Simulation summary

With DFT-HSE06, we obtain for monoclinic Au1 Ni5 [C2/m] (P = 16 GPa) a density of states within about 0.2 eV of the Fermi level of 0.249 states/eV per atom, a spin polarisation near the Fermi level of -22.22 % and a largest spin moment on one atom of 1.105 μB. Calculations on zinc-blende BeS [F-43m] (-0.75% biaxial strain in the (111) plane) with SevenNet-0 (machine-learned potential) yield an energy relative to the unstrained cell of 1.028 meV/atom and a mean in-plane stress, positive in tension of -1.534 GPa. Calculations on FeCr2SnO6 [R3] with SevenNet-0 (machine-learned potential) yield a volume of 11 Å³/atom. Calculations on monoclinic Ge1 Hf1 Si1 Ti1 [P21/m] ((001)-plane biaxial strain: +2.4%, cell clamped out of plane) with TPSS yield a density of states within about 0.2 eV of the Fermi level of 0.415 states/eV per atom. With DFT-HSE06, we obtain for cubic Hf7 Te1 [Fm-3m] (remark: doubtful: it includes the strain energy of another functional's geometry) a formation energy of -0.1 eV/atom. Calculations on HfSn4S7Se3 [P3m1] with rev-vdW-DF2 yield a volume of 24 Å³/atom. With DFT-r2SCAN, we obtain for orthorhombic Pb8 S1 Se5 Te2 [F222] a formation energy of -0.6 eV/atom. Calculations on B2 PuSe with DFT (LDA) (remark: without LO-TO splitting) yield a highest zone-center phonon of 137 cm-1. With TM, we obtain for rhombohedral Hg3 Mg1 S4 [R3m] (uniaxial [1-100] strain of +2%) a volume of 25 Å³/atom. Calculations on BaTiRuO6 [P-31c] with DFT-HSE06 yield a largest spin moment on one atom of 1.587 μB. With HSE06+D3(BJ), we obtain for α-tetrathiafulvalene (C6H4S4) [P21/c] (remark: doubtful) an electron effective mass of 1.30 m_e. Calculations on tetragonal Ba2 Cs1 P2 Rb1 [P-4m2] with DD-RSH-CAM yield a calculated band gap of 1.7 eV. Calculations on triclinic C8H9N3O2Se2 [P-1] with DFT (LDA) yield a calculated smallest direct gap of 2.257 eV. With DFT-r2SCAN, we obtain for anti-Ruddlesden–Popper Ca4As2O ((100)-plane biaxial strain: +1.5%, cell clamped out of plane) a hole mass (harmonic mean over directions) of 0.365 m_e, an energy relative to the unstrained cell of 4.603 meV/atom and a mean in-plane stress, positive in tension of 2.209 GPa. With WC, we obtain for tetragonal Al4 Co3 Pt1 [P4/mmm] (uniaxial [110] strain of +1.5%) a density of states within about 0.2 eV of the Fermi level of 0.381 states/eV per atom. With DFT-r2SCAN, we obtain for trigonal As1 In6 P4 Sb1 [P3m1] a formation energy of -0.3 eV/atom. Calculations on cubic Cu1 Ir1 [Pm-3m] with DFT-HSE06 yield a volume of 13 Å³/atom. With DFT-PBEsol, we obtain for monoclinic Br2 Pb3 Te2 [C2/m] a median energy of the optical transitions of 2.845 eV. With WC, we obtain for L12 TiPt3 [Pm-3m] (remark: doubtful) a density of states within about 0.2 eV of the Fermi level of 0.471 states/eV per atom and a mean Fermi velocity of 2.372 10⁵ m/s. Calculations on Te [P41] with MACE-MPA-0+D3(BJ) (machine-learned potential) (remark: doubtful) yield a volume of 33 Å³/atom. In the lab, Te (P3121) shows a volume of 33.94 Å³/atom (diffraction). Calculations on orthorhombic O3 Pb1 Zn2 [Immm] (P = 5 GPa) with DFT-PBEsol yield a hole mass (harmonic mean over directions) of 0.820 m_e. With DFT-HSE06, we obtain for tetragonal As1 Mn1 Sr1 Zn1 [P4/nmm] (remark: doubtful) a volume of 25 Å³/atom. With DFT-r2SCAN, we obtain for monoclinic Ta1 W7 [C2/m] a transverse speed of sound in a polycrystal of 2.792 km/s and an elastic Debye temperature of 367.1 K. With DFT-PBEsol, we obtain for rhombohedral Ag1 Au2 Ba4 Bi1 [R-3m] a density of states within about 0.4 eV of the Fermi level of 0.569 states/eV per atom.